1. monoclinic Cu6Sn5: r2SCAN+D3 isotropic shear modulus 46.0 GPa, isotropic Young's modulus 120 GPa, isotropic Poisson's ratio 0.301, elastic constant C11 172 GPa, elastic constant C12 67.8 GPa, elastic constant C13 63.9 GPa; vs lab value: shear modulus = 32.68 GPa (293 K, from Young's modulus and Poisson's ratio measured in compression), Young's modulus = 130 GPa (nanoindentation), Poisson's ratio = 0.31 (ultrasonic pulse-echo)
2. Zr2SnC MAX phase: BEEF-vdW isotropic shear modulus 81.7 GPa, isotropic Young's modulus 202 GPa, isotropic Poisson's ratio 0.238, elastic constant C11 225 GPa, elastic constant C12 63.4 GPa, elastic constant C13 87.9 GPa; vs lab value: Young's modulus = 178 GPa
3. cubic Hf3N4 [I-43d, #220]: AM05 isotropic shear modulus 153 GPa, isotropic Young's modulus 384 GPa, isotropic Poisson's ratio 0.254, elastic constant C11 474 GPa, elastic constant C12 154 GPa, elastic constant C13 154 GPa
4. anti-NiAs-type CrH: PBEsol isotropic shear modulus 174 GPa, isotropic Young's modulus 430 GPa, isotropic Poisson's ratio 0.235, elastic constant C11 472 GPa, elastic constant C12 182 GPa, elastic constant C13 155 GPa
5. inverse spinel MgFe2O4 [Imma, #74]: RPBE isotropic shear modulus 69.4 GPa, isotropic Young's modulus 180 GPa, isotropic Poisson's ratio 0.296; vs lab value: MgFe2O4 (alloy, Fd-3m): shear modulus = 80.1 GPa (ultrasonics at 300 MPa)
6. Eu3Fe5O12 [Ia-3d]: r2SCANh isotropic shear modulus 76.9 GPa, isotropic Young's modulus 199 GPa, isotropic Poisson's ratio 0.295, elastic constant C11 271 GPa, elastic constant C12 108 GPa, elastic constant C13 108 GPa; vs lab value: shear modulus = 74.5 GPa (garnet, 298 K, Hill average of single-crystal stiffnesses), Young's modulus = 192.6 GPa (garnet, 298 K, Hill average of single-crystal stiffnesses), Poisson's ratio = 0.293 (garnet, 298 K, Hill average of single-crystal stiffnesses), C11 = 251 GPa (garnet, single crystal, 300 K), C12 = 107 GPa (garnet)
7. xenotime TmPO4: revPBE isotropic shear modulus 63.4 GPa, isotropic Young's modulus 163 GPa, isotropic Poisson's ratio 0.288, elastic constant C11 227 GPa, elastic constant C12 25.4 GPa, elastic constant C13 90.5 GPa; vs lab value: Young's modulus = 162 GPa (polycrystal, 98% dense), Poisson's ratio = 0.303 (polycrystal, 98% dense)
8. hexagonal Be [P63/mmc, #194]: r2SCAN0 isotropic shear modulus 167 GPa, isotropic Young's modulus 347 GPa, isotropic Poisson's ratio 0.0383, elastic constant C11 318 GPa, elastic constant C12 40.8 GPa, elastic constant C13 -1.4 GPa; vs lab value: shear modulus = 150 GPa (polycrystal), Young's modulus = 303 GPa (hcp), Poisson's ratio = 0.08, C11 = 288.8 GPa (hexagonal, single crystal), C12 = 26.7 GPa (single crystal, 298 K, adiabatic), C13 = 14 GPa (single crystal, 300 K)
9. chalcopyrite CdSnAs2: r2SCAN isotropic shear modulus 25.7 GPa, isotropic Young's modulus 66.7 GPa, isotropic Poisson's ratio 0.299, elastic constant C11 77.6 GPa, elastic constant C12 43.9 GPa, elastic constant C13 44.5 GPa; vs lab value: Young's modulus = 75.3 GPa
10. tetragonal zircon BiVO4 [I41/amd]: RPBE isotropic shear modulus 33.1 GPa, isotropic Young's modulus 89.0 GPa, isotropic Poisson's ratio 0.344, elastic constant C11 142 GPa, elastic constant C12 39.0 GPa, elastic constant C13 75.3 GPa
11. orthorhombic barium ruthenium oxide Ba4Ru3O10 [Cmce, #64]: revPBE+D3 isotropic shear modulus 43.1 GPa, isotropic Young's modulus 113 GPa, isotropic Poisson's ratio 0.313, elastic constant C11 166 GPa, elastic constant C12 71.2 GPa, elastic constant C13 63.3 GPa
12. AlB2-type VB2 [P6/mmm]: r2SCAN0 isotropic shear modulus 287 GPa, isotropic Young's modulus 666 GPa, isotropic Poisson's ratio 0.158, elastic constant C11 787 GPa, elastic constant C12 138 GPa, elastic constant C13 121 GPa; vs lab value: Young's modulus = 510 GPa
13. BiCuOSe [P4/nmm]: r2SCANh isotropic shear modulus 35.7 GPa, isotropic Young's modulus 94.6 GPa, isotropic Poisson's ratio 0.324, elastic constant C11 162 GPa, elastic constant C12 68.0 GPa, elastic constant C13 62.7 GPa; vs lab value: Young's modulus = 78.8 GPa (powder, 300 K), Poisson's ratio = 0.25
14. cubic EuF2: HSE06 isotropic shear modulus 32.2 GPa, isotropic Young's modulus 83.8 GPa, isotropic Poisson's ratio 0.299, elastic constant C11 119 GPa, elastic constant C12 45.0 GPa, elastic constant C13 45.0 GPa; vs lab value: shear modulus = 30.79 GPa (fluorite, single crystal, 300 K, Hill average of single-crystal constants, ultrasonic pulse), Poisson's ratio = 0.294 (fluorite, single crystal, 300 K, Hill average of single-crystal constants, ultrasonic pulse), C11 = 107.4 GPa (fluorite, single crystal, 300 K, ultrasonic), C12 = 50.1 GPa (fluorite, single crystal, 77 K, ultrasonic)
15. scheelite HfGeO4: revTPSS isotropic shear modulus 94.8 GPa, isotropic Young's modulus 251 GPa, isotropic Poisson's ratio 0.322, elastic constant C11 428 GPa, elastic constant C12 181 GPa, elastic constant C13 142 GPa
16. theta-CuAl2 [I4/mcm]: HSE06 isotropic shear modulus 35.0 GPa, isotropic Young's modulus 94.3 GPa, isotropic Poisson's ratio 0.348, elastic constant C11 195 GPa, elastic constant C12 58.3 GPa, elastic constant C13 53.1 GPa; vs lab value: shear modulus = 41.4 GPa (4.2 K, ultrasonic pulse-echo), Young's modulus = 110 GPa, Poisson's ratio = 0.34 (4.2 K, ultrasonic pulse-echo)
17. Y3Al5O12 garnet: r2SCAN+D4 isotropic shear modulus 115 GPa, isotropic Young's modulus 286 GPa, isotropic Poisson's ratio 0.249, elastic constant C11 341 GPa, elastic constant C12 114 GPa, elastic constant C13 114 GPa; vs lab value: shear modulus = 114 GPa (garnet), Young's modulus = 282 GPa (garnet, single crystal), Poisson's ratio = 0.25 (garnet, single crystal, average from measured elastic constants, Brillouin scattering), C11 = 333.5 GPa (garnet), C12 = 111 GPa (single crystal, 300 K)
18. rock-salt MgS [Fm-3m, #225]: LDA isotropic shear modulus 58.4 GPa, isotropic Young's modulus 142 GPa, isotropic Poisson's ratio 0.216, elastic constant C11 164 GPa, elastic constant C12 43.0 GPa, elastic constant C13 43.0 GPa
19. C15 HfV2 [Fd-3m, #227]: optB86b-vdW isotropic shear modulus 2.86 GPa, isotropic Young's modulus 8.53 GPa, isotropic Poisson's ratio 0.491, elastic constant C11 159 GPa, elastic constant C12 150 GPa, elastic constant C13 150 GPa; vs lab value: Poisson's ratio = 0.37 (300 K, ultrasonic), C11 = 128 GPa (Laves C15, 200 K), C12 = 102 GPa (Laves C15, 200 K)
20. monoclinic vanadium oxide V6O13 [C2/m, #12]: PBEsol isotropic shear modulus 71.2 GPa, isotropic Young's modulus 189 GPa, isotropic Poisson's ratio 0.328, elastic constant C11 285 GPa, elastic constant C12 176 GPa, elastic constant C13 98.1 GPa
21. ZnAl2O4 spinel: revPBE+D3 isotropic shear modulus 100 GPa, isotropic Young's modulus 257 GPa, isotropic Poisson's ratio 0.280, elastic constant C11 279 GPa, elastic constant C12 154 GPa, elastic constant C13 154 GPa; vs lab value: shear modulus = 95.1 GPa (gahnite, Voigt-Reuss-Hill average, Brillouin scattering), Young's modulus = 242 GPa (spinel, ceramic, fully dense), C11 = 295 GPa (spinel, single crystal, 298 K, Brillouin scattering), C12 = 163 GPa (spinel, single crystal, 298 K, Brillouin scattering)
22. monoclinic HfB2O5 [P21/c, #14]: PBEsol isotropic shear modulus 142 GPa, isotropic Young's modulus 353 GPa, isotropic Poisson's ratio 0.246, elastic constant C11 402 GPa, elastic constant C12 144 GPa, elastic constant C13 108 GPa
23. cubic NiCr2O4: r2SCANh isotropic shear modulus 66.5 GPa, isotropic Young's modulus 179 GPa, isotropic Poisson's ratio 0.348
24. spherocobaltite (CoCO3): revPBE+D3 (remark: D3 may have made this false) isotropic shear modulus 54.5 GPa, isotropic Young's modulus 142 GPa, isotropic Poisson's ratio 0.303, elastic constant C11 235 GPa, elastic constant C12 106 GPa, elastic constant C13 73.4 GPa